First-principles data

monoclinic Ga3BAsSb2P in Pm / PET-OMAD-S (machine-learned potential) (remark: without LO-TO splitting) / maximum zone-center phonon frequency (no LO-TO splitting) 644 cm^-1
CoB in Pnma, -3% biaxial strain in the (010) plane / HSE06 (remark: without LO-TO splitting) / maximum zone-center phonon frequency (no LO-TO splitting) 717 cm^-1
monoclinic BSH in P21/m, on the lattice of BSF / PET-MAD-S 1.6+D3(BJ) (machine-learned potential) (remark: without LO-TO splitting) / maximum zone-center phonon frequency (no LO-TO splitting) 2618 cm^-1
trigonal ordered GaTe0.25S0.75 in P3m1, -1.5% biaxial strain in the (0001) plane / vdW-DF2 (remark: without LO-TO splitting) / maximum zone-center phonon frequency (no LO-TO splitting) 308 cm^-1
orthorhombic ordered Mg0.5Zn0.5S0.5Se0.5 in Pmm2 / r2SCAN (remark: without LO-TO splitting) / maximum zone-center phonon frequency (no LO-TO splitting) 345 cm^-1
Ba2SrAu in P4/mmm / PBEsol (remark: without LO-TO splitting) / maximum zone-center phonon frequency (no LO-TO splitting) 97 cm^-1
orthorhombic intermetallic Ta2ZnAl in Amm2 / HSEsol (remark: without LO-TO splitting) / maximum zone-center phonon frequency (no LO-TO splitting) 387 cm^-1
cubic intermetallic NbVW2 in Fm-3m / MACE-MPA-0 (machine-learned potential) (remark: without LO-TO splitting) / maximum zone-center phonon frequency (no LO-TO splitting) 250 cm^-1
orthorhombic CaK2H3F in Immm, -1% biaxial strain in the (001) plane / PBEsol+D4 (remark: without LO-TO splitting) / maximum zone-center phonon frequency (no LO-TO splitting) 1344 cm^-1
tetragonal Ga2AgPTe2 in I-4m2 / LDA (remark: without LO-TO splitting) / maximum zone-center phonon frequency (no LO-TO splitting) 330 cm^-1
wurtzite gallium nitride, +2% biaxial strain in the (10-10) plane / WC (remark: without LO-TO splitting) / maximum zone-center phonon frequency (no LO-TO splitting) 648 cm^-1; vs experiment: unstrained GaN (P63mc): highest zone-centre phonon = 692 cm⁻¹ (300 K, inelastic x-ray scattering)
trigonal Pt2ZrS2Te4 in P3m1, at 1.5 GPa / r²SCAN+rVV10 (remark: without LO-TO splitting) / maximum zone-center phonon frequency (no LO-TO splitting) 302 cm^-1
monoclinic Ca6Al2N (calcium aluminum nitride) in C2/m / MACE-MPA-0 (machine-learned potential) (remark: without LO-TO splitting) / maximum zone-center phonon frequency (no LO-TO splitting) 367 cm^-1
rhombohedral BiSr2SbO6 in R-3 / PBEsol (remark: without LO-TO splitting) / maximum zone-center phonon frequency (no LO-TO splitting) 663 cm^-1
orthorhombic Ag3Sb (silver antimonide) in Pmmn / HSE12 (remark: without LO-TO splitting) / maximum zone-center phonon frequency (no LO-TO splitting) 135 cm^-1
trigonal LaAl2Si2 (lanthanum aluminum silicide) in P-3m1, +3% biaxial strain in the (0001) plane, other dimensions held / HISS (remark: without LO-TO splitting) / maximum zone-center phonon frequency (no LO-TO splitting) 347 cm^-1
tetragonal intermetallic WPtCu in P4/nmm / PBEsol (remark: without LO-TO splitting) / maximum zone-center phonon frequency (no LO-TO splitting) 236 cm^-1
orthorhombic intermetallic Ta2HfAl9 in Fmmm / PBEsol (remark: without LO-TO splitting) / maximum zone-center phonon frequency (no LO-TO splitting) 371 cm^-1
cubic Ra2LaMoO6 (radium lanthanum molybdenum oxide) in Fm-3m, -1% biaxial strain in the (001) plane / r2SCAN (remark: without LO-TO splitting) / maximum zone-center phonon frequency (no LO-TO splitting) 769 cm^-1
omega-phase titanium, +2.4% uniaxial strain along [1-100], other dimensions held / r2SCAN (remark: without LO-TO splitting) / maximum zone-center phonon frequency (no LO-TO splitting) 231 cm^-1
rhombohedral ordered ZnS0.75Te0.25 in R3m / HSE06 (remark: without LO-TO splitting) / maximum zone-center phonon frequency (no LO-TO splitting) 334 cm^-1
orthorhombic intermetallic Cu2In in Cmcm, at 8 GPa / PET-MAD-S 1.6 (machine-learned potential) (remark: without LO-TO splitting) / maximum zone-center phonon frequency (no LO-TO splitting) 235 cm^-1
LaZnPO in R-3m, -4.5% uniaxial strain along [11-20], other dimensions held / HSE03 (remark: without LO-TO splitting) / maximum zone-center phonon frequency (no LO-TO splitting) 425 cm^-1
monoclinic ordered SrNiRuSi1.5Ge0.5 in C2 / PBEsol (remark: without LO-TO splitting) / maximum zone-center phonon frequency (no LO-TO splitting) 410 cm^-1